First-principles data

LaRu2Ge2 [I4/mmm], +2% biaxial strain in the (110) plane, other dimensions held
functional: PBE
density of states within about 0.2 eV of the Fermi energy: 0.469 states/eV per atom
elastic strain energy: 12.03 meV/atom
half-trace of the in-plane stress tensor (compression negative): 4.717 GPa

Cu₂GaAlO₄ [C2/m, #12]
functional: PBE
computed lowest direct bandgap: 1.400 eV

MnCo₃PbSn₃ [R3, #146]
functional: MACE-MPA-0 (machine-learned potential)
E_form: 0.21 eV/atom

ScBiFe2O6 [R3]
functional: MACE-MPA-0 (machine-learned potential)
remark: not the ground state
atomic volume: 12.3 A^3/atom

TaMoS₄, ultrathin sheet
functional: r2SCAN
density of states within about 0.2 eV of the Fermi energy: 0.404 states/eV per atom

MnFeCo [I4mm], +1% uniaxial strain along [100]
functional: MEAM (force field)
atomic volume: 11.6 A^3/atom

BiSbSeTe₂ [P2/m, #10]
functional: MACE-MPA-0+D3(BJ) (machine-learned potential)
bulk modulus B0: 34 GPa

LaAlO₃ [Imma, #74], in the LaCoO₃ lattice
functional: PBEsol
mean NN distance: 2.017 Å
avg. NN distance at the Al site (6 neighbors): 1.907 Å

B₂NP [Amm2, #38]
functional: r2SCAN
remark: doubtful
harmonic average of the effective mass of holes over crystal directions: 0.450 m_e

PbHfO₃ [R3m, #160], ε_biax = +1% in the (0001) plane
functional: LDA
elastic strain energy: 2.417 meV/atom
half-trace of the in-plane stress tensor (compression negative): 2.910 GPa

HfS₂, ultrathin sheet, uniaxially strained by +2% along a shortest lattice vector
functional: HSEsol
computed electronic band gap: 2.10 eV

CdO, sheet
functional: HSE03
CBM depth below vacuum: 3.87 eV

LuTi₅ [P6/mmm, #191]
functional: LDA (VWN)
density of states within about 0.2 eV of the Fermi energy: 1.966 states/eV per atom

HfSSe, ultrathin sheet
functional: vdW-DF-C09
lowest zone-centre optic mode frequency (negative when imaginary): 107.6 cm^-1

HfTiSiGeTe₈, ultrathin sheet
functional: revPBE
computed electronic band gap: 0.60 eV

In₅P₂As₃ [Imm2, #44], ε_biax = +1.5% in the (010) plane
functional: HSE06
computed electronic band gap: 0.53 eV
experiment: In5P2As3 (alloy, F-43m): band gap 0.79 eV (film, 77 K, photoluminescence)

RbCuInN₂ [P4̄m2, #115]
functional: PBE
density of states within about 0.2 eV of the Fermi energy: 0.897 states/eV per atom

fcc Ag
functional: GFN1-xTB (tight binding)
bulk modulus B0: 112 GPa
experiment: bulk modulus 100 GPa (fcc, commercial purity)

rutile-type SiO₂
functional: MACE-MPA-0 (machine-learned potential)
bulk modulus B0: 281 GPa
experiment: bulk modulus 302 GPa (stishovite (rutile type), single crystal, isothermal, pressure derivative 2.60)

wurtzite InN, ε_biax = +2% in the (0001) plane
functional: MACE-MPA-0 (machine-learned potential)
lowest zone-centre optic mode frequency (negative when imaginary): 93.38 cm^-1

Sn₂RuTaO₆ [Pmm2, #25]
functional: PBEsol
magnetic moment per atom: 0.06 Bohr magnetons per atom

MgCdZn₂O₄ [P3m1, #156], ε_biax = +2.25% in the (0001) plane
functional: MACE-MPA-0 (machine-learned potential)
elastic strain energy: 6.583 meV/atom
half-trace of the in-plane stress tensor (compression negative): 3.384 GPa

GeSb₂Te₄ [I4̄m2, #119], at 2 GPa
functional: PBEsol
a-axis lattice constant: 5.947 Å
c: 11.69 Å
crystallographic density Dx: 6.639 g/cm3
mean NN distance: 2.926 Å
shortest center-to-vertex distance in the Sb coordination polyhedron: 2.974 Å
d_max from Sb to its first coordination shell: 3.039 Å
experiment: GeSb2Te4 (stable, layered, R-3m) at ambient pressure: density 6.467 g/cm³ (calculated from lattice parameters)

RuSi₂ [Fm3̄m, #225], in the CoSi₂ lattice
functional: AM05
density of states within about 0.2 eV of the Fermi energy: 0.604 states/eV per atom

LiZnPS₄ [I4̄, #82], at 2 GPa
functional: PBEsol
atomic volume: 19.7 A^3/atom
experiment: LiZnPS4 (I-4) at ambient pressure: volume 20.96 Å³/atom (diffraction)

Cs₄RhCuC₄ [P3̄m1, #164], ε_biax = +4.5% in the (112̄0) plane
functional: PBEsol
atomic volume: 29.4 A^3/atom

Pb₃HgVP₄ [P4̄3m, #215]
functional: PBEsol
remark: doubtful
density of states within about 0.2 eV of the Fermi energy: 0.466 states/eV per atom

K3BiMn2O6 [Fddd]
functional: r2SCAN
computed Eg sampled on the k-grid (possibly larger than the full-zone gap, set to 0 when less than 0.1 eV): 0.32 eV

wurtzite AlN [P6₃mc, #186], -1.6% strain applied along the [112̄0] axis
functional: HSE06@PBE
computed electronic band gap: 5.66 eV
experiment: unstrained AlN (wurtzite, P63mc): band gap 6.0 eV (300 K)

ZrMoN₂ [R3̄m, #166]
functional: PBEsol
density of states within about 0.2 eV of the Fermi energy: 0.550 states/eV per atom
⟨vF⟩: 4.750 10⁵ m/s

HgZnTe2 [R3m]
functional: PBEsol
a-axis lattice constant: 4.448 Å
c: 21.85 Å
crystallographic density Dx: 6.937 g/cm3
mean NN distance: 2.681 Å
shortest center-to-vertex distance in the Te coordination polyhedron: 2.627 Å
d_max from Te to its first coordination shell: 2.797 Å

TiSi3O8 [R3m], at 1.5 GPa
functional: rigid-ion Morse (force field)
atomic volume: 18.3 A^3/atom